crystal	symmetry	case	measured	method	remark	result
H3CdSI3	P1	-	-	HISS	-	effective mass of electrons 0.30 m0
SrMnSi	P4/nmm, tetragonal	-	-	PET-OMat-S (machine-learned potential)	doubtful: it relaxed to a cell whose proportions differ from the given one's by over 8%	c44 36.61 GPa; VRH Poisson's ratio 0.204; longitudinal wave velocity of the polycrystalline aggregate 4.578 km s⁻¹; shear sound speed (polycrystalline) 2.791 km s⁻¹; Debye temperature from elastic constants 320.8 K
Zr4ZnN3	P6_3/mmc, hexagonal	neutral zirconium vacancy defect (6-fold site), cell size N_atoms = 48	-	HISS	-	electronic density of states near the Fermi level (within about 0.4 eV) 0.323 states/eV per atom
Y2SnS	I41/amd	-	-	DFT-HSE06	-	bulk modulus B 69 GPa
Rh2PdSn	I4/mmm, tetragonal	-	-	DFT-r2SCAN	-	volume 15.5 Å3/atom
InBi(100) surface	P4/nmm, tetragonal	slab thickness = 7.3 Å	-	DFT (LDA)	doubtful	work function Φ 4.28 eV
CuSiO3	P2_1/m, monoclinic	tin incorporated on the copper sublattice, 1 out of 6	-	rev-vdW-DF2	not the ground state	total spin moment per cell 3 μB; highest spin moment of any atom 0.482 μB
WPt8	I4/mmm, tetragonal	-	-	r2SCAN-L	doubtful: it includes the strain energy of another functional's geometry	heat of formation -0.17 eV atom⁻¹
ZnMoN2(11-20) surface	P6_3/mmc, hexagonal	slab thickness = 5.8 Å	-	DFT-HSE06	-	ionisation energy 4.24 eV
Ru3CuAl4	P4/mmm	neutral O interstitial, 32-atom cell	-	DFT-PBEsol	-	electronic density of states near the Fermi level (within about 0.4 eV) 0.427 states/eV per atom
Hf2GaN(11-20) surface	R-3m, rhombohedral	slab thickness = 9.5 Å	-	mBEEF	-	work function Φ 3.44 eV
Fe11Si5	Pm-3m, cubic	-	-	DFT-r2SCAN	-	electronic density of states near the Fermi level (within about 0.4 eV) 0.721 states/eV per atom; spin polarisation in the vicinity of the Fermi level -11.96 %; highest spin moment of any atom 2.788 μB
Ta2MnSe4	P-1, triclinic	neutral manganese vacancy defect, cell size N_atoms = 28	-	DFT-PBEsol	-	average outward displacement of the defect's nearest neighbors -0.022 Å; maximum host-atom displacement Δr_max 0.102 Å
Y3PdZn3Si2	P-62m	(10-10) surface, 11.7 Å film	-	DFT-PBEsol	-	electronic density of states near the Fermi level (within about 0.2 eV) 0.548 states/eV per atom
Heusler TiCo2Al	Fm-3m	-	a = 5.85 Å (powder X-ray diffraction)	DFT-PBEsol	-	a-axis lattice constant 5.758 Å; density 6.705 g cm⁻³; avg. NN distance rNN 2.493 Å; average bond length from Ti to its 8 closest atoms 2.493 Å
Cd2OS(110) surface	Cmc2_1, orthorhombic	slab thickness = 3.5 Å	-	MS-B86bl	-	ionisation energy 5.71 eV
Cu2ZnBr4	P-42m	-	-	DFT-r2SCAN	-	a-axis lattice constant 5.653 Å; c-axis lattice parameter 5.516 Å
Cu2Cr3SbS8	R-3m	Fe substituting for Cu, 1 in 4	-	DFT-PBEsol	-	a-axis lattice constant 6.936 Å; c-axis lattice parameter 17.58 Å; mean dopant–neighbour distance over the 4 closest atoms 2.252 Å; ΔV_atom/V_atom 0.936 %
Hf10Ga6C	P-31m, trigonal	neutral gallium self-interstitial, supercell size: 34 atoms, reference: pure elements	-	r2SCAN+SOC	doubtful: it includes the strain energy of another functional's geometry	ΔEf 0.70 eV
VSn2(0001) surface	P6_422, hexagonal	slab thickness = 7.3 Å	-	DFT-HSE06	-	magnetic moment 0.95 μB per atom
Ca3Pt2Rh2Ge4	Immm, orthorhombic	neutral rhodium-on-germanium antisite (3-fold site), supercell size: 33 atoms, reference: pure elements	-	r2SCAN+SOC	doubtful: it includes the strain energy of another functional's geometry	ΔEf 0.96 eV
NiAgSe3(010) surface	C2/m, monoclinic	slab thickness = 17.3 Å	-	MACE-MPA-0 (machine-learned potential)	-	surface formation energy 0.53 J/m²
ErCuPb	P6_3mc, hexagonal	-	-	PBEsol+SOC	-	electronic density of states near the Fermi level (within about 0.2 eV) 2.554 states/eV per atom; highest spin moment of any atom 2.375 μB; largest absolute orbital contribution to an atom's magnetic moment 3.260 μB
ordered In0.875Al0.125P0.25As0.75	Pmm2, orthorhombic	nitrogen incorporated on the phosphorus sublattice (next to 4 In), 1 out of 4	-	DFT-PBEsol	-	computed energy separation between the highest filled and lowest empty states 0.000 eV